r2SCANh gives BiIn31O48 (R3) an average volume per atom of 12.7 A^3/atom.

r2SCAN meta-GGA gives Cd₃₁VSe₃₂ (C2/m, No. 12) a net magnetic moment μ of 0.00 μB per atom.

r2SCAN+rVV10 predicts that Na₄Al₃Si₃O₁₂(OH) (R3c, No. 161) has a crystal density of 2.36 g/cc, an energy relative to the most stable decomposition products of 13 meV/atom and an E_coh per atom of 5.71 eV per atom.

r2SCAN meta-GGA predicts that the (10-12) surface of Ni2Sn (P63/mmc) (no spin) has a work function of 4.42 eV.

BEEF-vdW, on RPBE's structures gives the (103) surface of SrNi2Sb2 (I4/mmm) an E_ads(H) from BEEF-vdW of 0.30 eV, an E_ads(S) from BEEF-vdW of -1.11 eV and a difference in adsorption energies ΔE_ads(H) − ΔE_ads(S) at the BEEF-vdW level of 1.41 eV.

HSE06 hybrid DFT predicts that Sr₃Ta₆Si₄O₂₆ (P6̄2m, No. 189) has an average volume per atom of 13.6 A^3/atom. In the lab, Sr3Ta6Si4O26 (P-62m) shows a volume of 13.47 Å³/atom (diffraction).

r2SCAN meta-GGA gives Ti2WPd (P4/mmm) an average volume per atom of 15.7 A^3/atom.

r2SCAN meta-GGA predicts that CoRh₁₈Zn₁₀B₈ (P4/mbm, No. 127) has a crystal density of 9.85 g/cc, an energy relative to the most stable decomposition products of 24 meV/atom, an E_coh per atom of 4.95 eV per atom and a Fermi-level density of states of 0.31 per eV per atom.

r2SCAN+rVV10 gives CdBeS₂ (Pna2₁, No. 33) a crystal density of 4.08 g/cc, an energy relative to the most stable decomposition products of 25 meV/atom and an E_coh per atom of 3.83 eV per atom.

r2SCAN+rVV10 predicts that KCr3S5 (C2/m) has a ΔEf of -1.20 eV per atom.

r2SCAN+rVV10 predicts that Sc₃Ir₂In₃ (P6̄2m, No. 189) has a ΔEf of -0.75 eV per atom.

r2SCAN meta-GGA predicts that Mn₁₆NiRh₁₅Si₁₆ (Cm, No. 8) has a ΔEf of -0.71 eV per atom.

r2SCAN meta-GGA gives the (001) surface of ZrTiIr (Pnma) a work function of 3.36 eV.

r2SCAN+rVV10 predicts that AgZn₂AlTe₄ (I4̄, No. 82) has a net magnetic moment μ of 0.00 μB per atom.

r2SCAN meta-GGA predicts that the (001) facet of orthorhombic strontium hafnate (Pnma, No. 62) (on: cation) has an energy of adsorption of CO at a metal or metalloid ion site of -0.49 eV.

r2SCAN meta-GGA predicts that Pd₅AlTe (P4/mmm, No. 123) has a ΔEf of -0.51 eV per atom.

the study of adsorption in BEEF-vdW (on RPBE's structures) gives the (311) surface of C15 HfW2 (Fd-3m) (slab: large) a standard deviation σ_BEEF of the binding energy of adsorbed H₂O of 0.17 eV, a standard deviation σ_BEEF of the binding energy of adsorbed NH₃ of 0.18 eV and a BEEF-vdW ensemble standard deviation of E_ads(H₂O) − E_ads(NH₃) of 0.08 eV.

a constant relaxation time in r2SCAN with spin-orbit coupling predicts that stannite Cu2ZnSiTe4 (I-42m) (temperature: 300, doping: 20) has a S (n-type, 10²⁰ cm⁻³, 300 K, constant τ) of -63 uV/K and a thermopower at room temperature for hole doping of 10²⁰ cm⁻³ within the constant scattering time approximation of 93 uV/K.

r2SCAN meta-GGA gives ErZr3Ir2 (Fd-3m) an area-averaged γ of the equilibrium crystal shape (ECS) of 1.56 J/m^2, a Wulff area fraction of the main facet family of 42.3 %, an equilibrium crystal shape (ECS) flatness of 1, an elongation of the Wulff polyhedron of 1, a Wadell sphericity of the Wulff polyhedron of 0.97 and an E_f of a 5 nm nanoparticle of -0.407 eV per atom.

r2SCAN meta-GGA gives the (110) facet of Ti₄TaMo (C2/m, No. 12) an E_surf of 2.15 J/m^2.

r2SCAN meta-GGA gives the (113) facet of ZrTiPd (Amm2, No. 38) an E_surf of 1.82 J/m^2.

HSE06 hybrid DFT gives GaAl₂P₃ (Cc, No. 9) a calculated minimum direct band gap of 2.63 eV, a bandgap calculated with spin–orbit coupling (SOC) of 2.26 eV, a crystal density of 2.93 g/cc and an energy relative to the most stable decomposition products of 3 meV/atom.

r2SCAN meta-GGA predicts that the (001) surface of Ta2NiSi2 (C2/m) (no spin) has a work function of 4.85 eV.

r2SCAN, against HSE06's band edges gives the S interstitial (Sᵢ) in Bi₂Si₂O₇ (C2/m, No. 12) a defect acceptor level above the valence band edge of 2.28 eV and a trap depth of the deepest defect level, relative to the nearest band edge of 1.20 eV.